Calculated properties

MS-PBEl gives Rh5Cu (P4/mmm) a DOS near EF (about ±0.2 eV) of 1.248 states/eV per atom.
rev-vdW-DF2 gives Rb3AgTe (P63/m) (remark: doubtful) a DOS near EF (about ±0.2 eV) of 0.419 states/eV per atom.
DFT (r2SCAN) predicts that Ti3VAl2N2 (P3m1) has a DOS near EF (about ±0.2 eV) of 0.526 states/eV per atom.
DFT (r2SCAN) gives VMoNbS6 (Cm) (+2% biaxial strain in the (001) plane) a DOS near EF (about ±0.2 eV) of 0.420 states/eV per atom.
rev-vdW-DF2 gives Ta7Mo (Cmmm) a DOS near EF (about ±0.2 eV) of 1.194 states/eV per atom.
LDA (VWN) gives Ti3Mo2Zn (Cmmm) a DOS near EF (about ±0.2 eV) of 0.918 states/eV per atom.
r²SCAN+SOC gives ZrHfZn (I4mm) a DOS near EF (about ±0.2 eV) of 0.751 states/eV per atom and a mean Fermi velocity ⟨vF⟩ of 3.726 10⁵ m/s.
DFT (r2SCAN) predicts that tetragonal monostrontium ruthenate (I4/mcm) (+1% (110) biaxial strain) has a DOS near EF (about ±0.2 eV) of 0.263 states/eV per atom, an electron spin polarization in an energy window around EF of -86.13 %, a maximum atom-resolved spin moment of 1.249 μB, a strain energy Es of 2.903 meV per atom and a mean in-plane stress σ∥ (positive = tensile) of 3.777 GPa. In experiments on unstrained SrRuO3 (Pnma), the ordered moment is 1.4 μB (for Ru, neutron powder diffraction).
r²SCAN+rVV10 gives SrCo2As2 (I4/mmm) a DOS near EF (about ±0.2 eV) of 0.516 states/eV per atom, an electron spin polarization in an energy window around EF of 20.47 % and a maximum atom-resolved spin moment of 0.755 μB.
DFT (LDA) predicts that IrAl7 (Cmmm) has a DOS near EF (about ±0.2 eV) of 0.313 states/eV per atom.
DFT (r2SCAN) predicts that HgSnBiAs (I2_12_12_1) has a DOS near EF (about ±0.2 eV) of 0.101 states/eV per atom.
HISS predicts that W2CuPd3 (Pmm2) has a DOS near EF (about ±0.2 eV) of 0.361 states/eV per atom.